Calculated properties

When Li3FeO4 (space group C2) is calculated with r2SCAN+U, the net magnetic moment μ is 0.19 μB per atom.
When CsRhMo2Te6 (space group P-1) is calculated with a learned potential, which relaxed it where DFT didn't, the MLIP-relaxed volume is 32.58 Å3/atom, the formation energy ΔE_f predicted by a machine-learned interatomic potential (MLIP) for its own relaxed structure is -0.484 eV per atom and the energy above hull (E_hull) from relaxation with only a machine learning interatomic potential is 37 meV per atom.
When LiBO2 (lithium metaborate) (space group R-3m) is calculated with hybrid DFT (HSE06), the cell volume per atom is 10.5 Å3/atom. Experimentally, LiBO2 (P21/c) has a volume of 9.26 Å³/atom (diffraction).
When VReF6 (space group R3) is calculated with r2SCAN+U, the net magnetic moment μ is 0.00 μB per atom.